Calculated properties

r²SCAN predicts that KNb3O7 in No. 47 has an energy of formation of -2.73 eV per atom. r²SCAN predicts that Ti2TcB2 in No. 65 has a density of 6.43 g/cm³, an energy above competing phases of 42 meV/atom, a cohesive energy of 6.48 eV/atom and a states at Fermi level of 0.49 per eV per atom. r²SCAN+rVV10 gives Tl3SeCl in No. 63 a calculated band gap of 0.24 eV. r²SCAN predicts that low-pressure Mg3BN3 has a volume of 12.4 Å³ per atom. Measurements on it find a volume of 12.46 Å³/atom (diffraction). r²SCAN predicts that LuScW2N6 in C2/c has an electronic permittivity of 7.12. r²SCAN predicts that Mg2ZnAs2 in No. 156 has a mean electron mass of 0.23 electron masses. r²SCAN+U predicts that Li2CrF4 in C2/m has an energy of formation of -2.85 eV per atom. HSE06 gives Tl2DyCuSe3 in No. 160 (remark: 4f levels left out) a calculated band gap of 0.94 eV. r²SCAN+rVV10 gives KAg3TiSe4 in No. 215 an energy of formation of -0.75 eV per atom. r²SCAN gives BaMgScF7 in Amm2 a density of 4.14 g/cm³, an energy above competing phases of 54 meV/atom and a cohesive energy of 5.48 eV/atom. r²SCAN gives Sr7Cl2F12 in No. 174 a net moment of 0.00 μB per atom. linear response in r²SCAN predicts that AuTl2 in No. 140 has an electron-phonon coupling λ of 1.06. rev-vdW-DF2 gives PbCu2Te3 in P21/m a volume of 26.4 Å³ per atom. r²SCAN predicts that Hf2NS in No. 194 has a density of 11.65 g/cm³, a cohesive energy of 6.76 eV/atom and a states at Fermi level of 0.39 per eV per atom. r²SCAN gives Ir2S3 in No. 167 a net moment of 0.00 μB per atom. HSE06 predicts that Rb2(Cl3)(ClO4) in No. 121 has a calculated band gap of 4.51 eV. DD-r²SCANH with spin-orbit coupling predicts that LaSI in No. 61 has a calculated band gap of 3.41 eV. r²SCAN+rVV10 predicts that L-SbOF in Pnma has a highest vibration at Γ, without the longitudinal shift of 619 cm⁻¹, a strongest Raman line between 120 and 400 cm⁻¹ of 246 cm⁻¹, a scattering efficiency of the strongest Raman line between 120 and 400 cm⁻¹ of 317.8 10⁻⁹ per cm and steradian, a scattering efficiency of all the Raman lines between 120 and 400 cm⁻¹, longitudinal ones aside of 577.8 10⁻⁹ per cm and steradian and a share of the strongest Raman line between 120 and 400 cm⁻¹ in the spectrum's area of 27 %. optB86b-vdW predicts that NaOCN in No. 160 has a net moment of 0.00 μB per atom. r²SCAN+rVV10 predicts that Pb2HgO3 in No. 15 has a change of the mean refractive index with pressure of 63.94 10⁻³ per GPa, a largest stress-optic coefficient of 62.85 per TPa, a largest acousto-optic figure of merit for longitudinal sound of 250.81 10⁻¹⁵ s³/kg and a largest Brillouin figure n⁷p²/ρv of 1556 10⁻⁹ m² s/kg. r²SCAN+rVV10 gives α-Na2MgPb a volume of 28.1 Å³ per atom. Experiment gives Na2MgPb (P63/mmc) a volume of 28.75 Å³/atom (293 K, diffraction). r²SCAN+rVV10 predicts that Cd8Te7Cl2 in No. 8 has a volume of 34.8 Å³ per atom. r²SCAN predicts that Rb6SeI in Amm2 (wavelength: 633, thickness: 10) has a least plasma energy over polarisations of 0.61 eV, a width of the clear window above the lowest plasmon of 1.18 eV, a reflectance at 633 nm of 8 %, a plasmonic quality −ε1/ε2 at 633 nm of 0.00, a lightness L* of 28 and a redness a* of 10. linear response in PBEsol gives Lu3ScPb2Te2 in No. 160 an electron-phonon coupling λ of 0.18.